Calculated properties

DFT (PBEsol) gives infinite-layer CaCuO2 (under uniaxial strain of -0.75% in the [110] direction) (remark: without LO-TO splitting) an ω_max(Γ) of 612 1/cm. Measurements on CaCuO2 (infinite-layer, P4/mmm) find a highest zone-centre phonon of 573 cm⁻¹ (film, 300 K, infrared reflectivity). r2SCAN meta-GGA gives Ba2Y2O5 (C2/m) (-1.5% uniaxial strain along [100]) (remark: without LO-TO splitting) an ω_max(Γ) of 516 1/cm. PET-OMat-S (machine-learned potential) predicts that Pb2SSe2Sn2Te (#8) (biaxial ε_∥ = +3%, (001) plane) (remark: without LO-TO splitting) has an ω_max(Γ) of 166 1/cm. HSE06 hybrid DFT predicts that LiGaSeS (I212121) (+0.75% biaxial strain in the (001) plane) (remark: without LO-TO splitting) has an ω_max(Γ) of 346 1/cm. r2SCAN meta-GGA predicts that AsGa5N4 (#119) (remark: without LO-TO splitting) has an ω_max(Γ) of 633 1/cm. DFT (PBEsol) gives AuHf2Ru (#225) (same cell size and shape as Hf2RuCu) (remark: without LO-TO splitting) an ω_max(Γ) of 163 1/cm. HSE06+D3(BJ) gives GeTe (Cmc21) (on the lattice of SiTe) (remark: without LO-TO splitting) an ω_max(Γ) of 320 1/cm. Experimentally, unstrained GeTe (rhombohedral, R3m) has a highest zone-centre phonon of 122 cm⁻¹ (A1 mode, Raman). MACE-MPA-0 (machine-learned potential) gives Co3Mn4Ni (#229) (remark: without LO-TO splitting) an ω_max(Γ) of 284 1/cm.